formula  space group  system  theory  result  lab value
AuLi<sub>2</sub>Sb  F-43m, #216  uniaxial strain ∥ [110]: +1.5%  PBEsol  density 7.982 g/cm³; mean distance to the nearest neighbour 2.813 Å; shortest distance from Au to its first shell of neighbours 2.811 Å; longest distance from Au to its first shell of neighbours 2.834 Å; mean transverse strain -0.526 %  -
K2LiScBr6  P4/mcc  -  r2SCAN  energy of formation -2.0 eV/atom  -
NbPb<sub>2</sub>BiO<sub>6</sub>  Amm2, #38  -  r2SCAN  calculated smallest direct gap 2.167 eV  -
Bi<sub>4</sub>Ge<sub>3</sub>O<sub>12</sub> (bismuth germanate)  I4/mmm, #139  uniaxial strain ∥ [110]: +4.5%  rev-vdW-DF2  volume 12 Å³/atom  unstrained Bi4Ge3O12 (I-43d): volume 15.34 Å³/atom (diffraction)
Sb<sub>2</sub>Se<sub>2</sub>Te  R-3m, #166  +2% strain along [11-20], no Poisson relaxation  HSE06+D3  mean distance to the nearest neighbour 2.852 Å; shortest distance from Te to its first shell of neighbours 3.137 Å; longest distance from Te to its first shell of neighbours 3.141 Å  -
ZrCu<sub>2</sub>Cs<sub>2</sub>Te<sub>4</sub>  C222, #21  -  PBEsol  onset of strong absorption (10 per μm) 1.747 eV; reflectance at 589 nm 37.26 %; refractive index at 589 nm 3.375; extinction coefficient at 589 nm 1.541; refractive index at 193 nm 1.857; extinction coefficient at 193 nm 1.845  -
Zr2Ti4FeAs2  Amm2  -  PBEsol  density of states within about 0.2 eV of the Fermi level 0.960 states/eV per atom  -
C<sub>14</sub>H<sub>12</sub>O<sub>8</sub>S<sub>4</sub>  P-1, #2  -  r2SCAN+D3(BJ)  hole mass (harmonic mean over directions) 2.154 m_e  -